Computed values

crystal  space group  theory  V/N [Å3/atom]  lab value
Ca6N2Te3  R-3c  r2SCAN+rVV10  24.6  -
Hg2CdS3  Cmc21  r2SCAN+rVV10  25.4  -
Bi4In2S9  P-3c1  r2SCAN+rVV10  25.5  -
RbCuO2  Cmcm  DFT (r2SCAN)  19.4  volume = 19.50 Å³/atom (diffraction)
Rb3NaMo2O8  P-3m1  DFT (r2SCAN)  18.3  -
Ag2P2O7  C2/c  DFT (r2SCAN)  13.5  -
TaVO4  I41md  r2SCAN+U  11.1  -
HgZnTe2  Pmn21  r2SCAN+rVV10  31.2  -
Rb2CuCl3  Pnma  r2SCAN+rVV10  27.6  -
Ag4ZrS4  I-42m  DFT (r2SCAN)  23.2  -
CsCuAlF6  Pnma  DFT (r2SCAN)  14.1  -
Sr2ScAlS5  Cmc21  DFT (r2SCAN)  22.9  -
La3MgAlS7  P63  DFT (r2SCAN)  23.2  -
bcc Fe  Im-3m  DFT (r2SCAN)  11.8  volume = 11.84 Å³/atom (diffraction)
BaSr4Au2O8  I4/mmm  DFT (r2SCAN)  15.6  -
Na3Sn2ClF6  R-3c  DFT (r2SCAN)  16.9  -
KFeH4P4O14  P-1  r2SCAN+U+rVV10  11.2  -
Sr2B5O9Cl  Pnn2  DFT (r2SCAN)  12.4  volume = 12.31 Å³/atom (diffraction)
zeolite ABW-type LiZnAsO4·H2O  -  DFT (r2SCAN)  11.6  volume = 11.63 Å³/atom (293 K, diffraction)
FeTiTe  F-43m  DFT (r2SCAN)  16.6  -
InCrSbO6  P42nm  r2SCAN+U  11.3  -
layered perovskite BaLa2In2O7  -  DFT (r2SCAN)  15.3  volume = 15.18 Å³/atom (diffraction)
Pb5Zr3Ti2O15  Cmm2  DFT (r2SCAN)  13.9  -
BaMn(CO3)2  R-3  r2SCAN+U  13.0  -
weberite-type Ag2NiAlF7  -  r2SCAN+U  12.5  -
AgCu2F6  C2/m  DFT (r2SCAN)  12.8  -
Ba2Mg(BO3)2  R-3m  DFT (r2SCAN)  12.4  volume = 12.38 Å³/atom (diffraction)
Ca2CuF8  C2/m  DFT (r2SCAN)  12.9  -
Tm2Cu(SO4)2(TeO3)2  P-1  DFT (r2SCAN)  13.0  volume = 13.17 Å³/atom (298 K, diffraction)
CaMn4Si5O15  P-1  r2SCAN+U  11.8  volume = 11.68 Å³/atom (diffraction)
Pd7Cu  Fm-3m  DFT (r2SCAN)  14.6  -
LuRu3O9  P21/m  DFT (r2SCAN)  11.3  -